We ran SevenNet-0+D3(BJ) (machine-learned potential) on CsRb3H4 [Pm-3m] and found that its shear modulus (VRH average) is 6.87 GPa, its Hill Young's modulus EH is 17.82 GPa, its highest Gamma-point phonon wavenumber of the calculated cell is 492.0 cm⁻¹ and its alloy formation enthalpy from the Fm-3m parent compounds CsH and RbH is 4.337 meV atom⁻¹.

We ran PET-MAD-S 1.6 (machine-learned potential) on Ca12N4As3P [Pm] and found that its shear modulus (VRH average) is 42.97 GPa, its Hill Young's modulus EH is 105.0 GPa, its highest Gamma-point phonon wavenumber of the calculated cell is 503.2 cm⁻¹, its alloy formation enthalpy from the Pnma parent compounds Ca3NAs and Ca3NP is 2.063 meV atom⁻¹, its Poisson's ratio (Hill) is 0.222 and its longitudinal wave velocity of the polycrystalline aggregate is 6.221 km s⁻¹.

When Pt [Fm-3m] is calculated with PET-OMAD-S (machine-learned potential), the shear modulus (VRH average) is 39.66 GPa, the Hill Young's modulus EH is 113.3 GPa, the c11 is 296.9 GPa, the c12 is 246.9 GPa, the c44 is 54.09 GPa and the Poisson's ratio (Hill) is 0.428. Experiment gives it a shear modulus of 61 GPa (fcc), a Young's modulus of 168 GPa (293 K), a C11 of 346.7 GPa (cubic, single crystal), a C12 of 245.8 GPa (single crystal, 300 K, inelastic X-ray scattering), a C44 of 76.5 GPa (single crystal, 300 K) and a Poisson's ratio of 0.39 (fcc, 293 K).

We ran SevenNet-l3i5 (machine-learned potential) on NiCo2Fe3 [P-3m1] and found that its shear modulus (VRH average) is 49.86 GPa, its Hill Young's modulus EH is 125.2 GPa, its c11 is 224.6 GPa, its c12 is 44.52 GPa, its c13 is -9.61 GPa and its c33 is 266.6 GPa.

We ran PET-MAD-S 1.6 (machine-learned potential) on In2Al3As5 [C2] and found that its shear modulus (VRH average) is 33.57 GPa, its Hill Young's modulus EH is 85.48 GPa and its highest Gamma-point phonon wavenumber of the calculated cell is 345.4 cm⁻¹.

We ran r2SCAN on Cd2RbCsBr6 [Fm-3m] and found that its shear modulus (VRH average) is 13.84 GPa, its Hill Young's modulus EH is 35.90 GPa, its Poisson's ratio (Hill) is 0.297, its longitudinal wave velocity of the polycrystalline aggregate is 3.252 km s⁻¹, its polycrystalline transverse sound velocity is 1.747 km s⁻¹ and its Debye temperature from elastic constants is 179.6 K.

We ran PBE on ordered Si0.5Ge2.5N4 [I-4] and found that its shear modulus (VRH average) is 107.4 GPa, its Hill Young's modulus EH is 271.9 GPa, its c11 is 275.4 GPa and its c12 is 151.7 GPa.

We ran MACE-MPA-0 (machine-learned potential) on TiSiN2O [Cm] and found that its shear modulus (VRH average) is 56.48 GPa, its Hill Young's modulus EH is 142.0 GPa, its highest Gamma-point phonon wavenumber of the calculated cell is 915.1 cm⁻¹, its Poisson's ratio (Hill) is 0.257, its longitudinal wave velocity of the polycrystalline aggregate is 7.563 km s⁻¹ and its polycrystalline transverse sound velocity is 4.326 km s⁻¹.

When Ga6AlScO12 [P1] is calculated with PBE, the shear modulus (VRH average) is 55.31 GPa, the Hill Young's modulus EH is 147.7 GPa, the highest Gamma-point phonon wavenumber of the calculated cell is 730.3 cm⁻¹ and the harmonic average of the effective mass of holes over crystal directions is 4.726 m₀.

When TiSiO4 [Cmmm] is calculated with rigid-ion Morse (force field), the shear modulus (VRH average) is 128.7 GPa and the Hill Young's modulus EH is 332.8 GPa.

We ran PET-OMat-S+D3(BJ) (machine-learned potential) on Sn2HfSSe5 [Cm] and found that its shear modulus (VRH average) is 18.90 GPa and its Hill Young's modulus EH is 48.16 GPa.

When Cd2Y2KCsN4 [I-42m] is calculated with MACE-MPA-0 (machine-learned potential), the shear modulus (VRH average) is 14.10 GPa, the Hill Young's modulus EH is 37.59 GPa, the highest Gamma-point phonon wavenumber of the calculated cell is 483.4 cm⁻¹, the alloy formation enthalpy from the P-4m2 parent compounds CsYCdN2 and KYCdN2 is 7.194 meV atom⁻¹ and the Poisson's ratio (Hill) is 0.333.